First-principles data

PBEsol gives orthorhombic Sn4GeSi3 (Pmm2, #25) (biaxial ε∥ = -1.2%, (010) plane) a volume of 26.8 Å³/atom.
PBEsol predicts that tetragonal W3MoO12 (P4mm, #99) (under 4 GPa pressure) has a volume of 13.6 Å³/atom.
PBEsol predicts that rock-salt LaTe (remark: without LO-TO splitting) has a highest zone-center phonon of 157 cm-1.
MACE-MPA-0 (machine-learned potential) predicts that hexagonal TiC (P63/mmc, #194) has a volume of 12.1 Å³/atom. When TiC (Fm-3m) is measured, the volume is 10.13 Å³/atom (diffraction).
PBE+U predicts that orthorhombic RbNiGaF6 (Imma, #74) has a magnetic moment of 0.00 μB/atom.
HSE06@PBE predicts that KSrCO3F (P-6m2) (+3% uniaxial strain along [0001]) has a computed band gap of 5.89 eV. Experimentally, unstrained KSrCO3F (P-6m2) has an optical gap of 6.36 eV (single crystal, UV transmission cut-off wavelength).
GW (G0W0@PBE) gives cubic perovskite CaSnO3 (under 10 GPa pressure) a computed smallest direct gap of 5.326 eV.
PET-OMat-S (machine-learned potential) gives rhombohedral ZrTi4N5 (R-3m, #166) an elastic constant C44 of 167.7 GPa.
PBEsol gives SnSi3O8 (P2/m) a volume of 9.0 Å³/atom.
PBE+D3(BJ) gives tetragonal In (I4/mmm, #139) (biaxial ε∥ = +2.4%, (001) plane) a density of states within about 0.2 eV of the Fermi level of 0.462 states/eV per atom, a mean Fermi velocity of 14.60 10⁵ m/s and a mean in-plane stress, positive in tension of 1.055 GPa.
WC predicts that a 2D form of In2ClBr (biaxial in-plane strain ε = +3%) has an electron effective mass of 0.35 m_e.
LDA gives LaNi4Cu (P-6m2) (+0.5% uniaxial strain along [0001]) (remark: doubtful) a magnetic moment of 0.00 μB/atom.
PBEsol gives hexagonal In2GaAlO6 (P-6m2, #187) (+2.4% strain along [0001], no Poisson relaxation) an electron effective mass of 0.22 m_e.
r²SCAN+D3(BJ) predicts that rhombohedral In2Ga2Se3Te (R3m, #160) (remark: doubtful: it includes the strain energy of another functional's geometry) has a formation energy of -0.55 eV/atom.
r2SCAN predicts that monoclinic InGa2Al3P6 (Pm, #6) has a lowest optical phonon at the zone centre (negative if imaginary) of 64.35 cm⁻¹.
optB88-vdW gives monoclinic AgBiCl4 (C2/m, #12) a volume of 26.6 Å³/atom.
GLLB-SC gives orthorhombic SnGeSeTe (Pmn21, #31) a hole mass (harmonic mean over directions) of 0.229 m_e.
LDA predicts that tetragonal PbSn4SeTe4 (I4/mmm, #139) (biaxial ε∥ = +2%, (001) plane) has a volume of 31.0 Å³/atom.
r2SCAN predicts that cubic ZnCd3O4 (P-43m, #215) has a computed smallest direct gap of 0.183 eV. In experiments on ZnCd3O4 (alloy, Fm-3m), the optical gap is 2.8 eV.
r²SCAN+rVV10 predicts that ScPb2SbO6 (P4/mmm) (+1.2% biaxial strain in the (100) plane) has a volume of 13.5 Å³/atom.
SevenNet-l3i5 (machine-learned potential) predicts that monoclinic HfZr3O8 (C2/m, #12) has a volume of 13.2 Å³/atom.
PBEsol gives tetragonal WMoC (I-4m2, #119) (uniaxial strain ε = -1.6% along [110]) a density of states within about 0.2 eV of the Fermi level of 0.412 states/eV per atom, an energy relative to the unstrained cell of 4.629 meV/atom and a uniaxial stress, positive in tension of -7.566 GPa.
PBE gives SrSnTi2O6 (P4/mmm) (at 2 GPa) a volume of 12.2 Å³/atom.
PBE+U gives K2VF5 (C2/m) a lattice constant a of 13.23 Å, a lattice constant b of 5.888 Å, a lattice constant c of 7.482 Å and a β of the conventional cell of 117.8 °.
PET-OMAD-S (machine-learned potential) predicts that TaNb2WSi4 (R3m) (remark: doubtful: it relaxed to a cell whose proportions differ from the given one's by over 8%) has an elastic constant C44 of 106.2 GPa.
PBE predicts that rhombohedral CSiO4 (R-3m, #166) (under 8 GPa pressure) has a lattice constant a of 4.797 Å, a lattice constant c of 24.02 Å, a density of 2.166 g/cm³, a mean distance to the nearest neighbour of 1.445 Å and a mean distance from the C site to its 4 nearest neighbours of 1.417 Å.
PBE predicts that Ga2AlP3 (Cm) has a mean distance from the P site to its 4 nearest neighbours of 2.384 Å.
GLLB-SC predicts that orthorhombic CdZnSSe (Pmm2, #25) has a hole mass (harmonic mean over directions) of 0.323 m_e.
PW91 predicts that MgCu2-type LuAl2 ((001) in-plane biaxial strain of +1.5%, no out-of-plane cell relaxation) has a density of states within about 0.2 eV of the Fermi level of 0.591 states/eV per atom.
LDA predicts that tetragonal Ba2BiTaO6 (I4/m, #87) (uniaxial strain ε = -1.2% along [001]) has an energy relative to the unstrained cell of 1.775 meV/atom and a uniaxial stress, positive in tension of -3.222 GPa.
LDA predicts that trigonal Pb3BrI5 (P3m1, #156) has a hole mass (harmonic mean over directions) of 0.743 m_e, a shear modulus (Hill average) of 7.10 GPa, a Young's modulus (Hill average) of 18.68 GPa, an elastic constant C11 of 28.13 GPa and an elastic constant C12 of 12.42 GPa.
PBEsol predicts that rhombohedral Li2TaNbO6 (R-3, #148) (+1.5% strain along [1-100], no Poisson relaxation) has a computed band gap of 2.60 eV.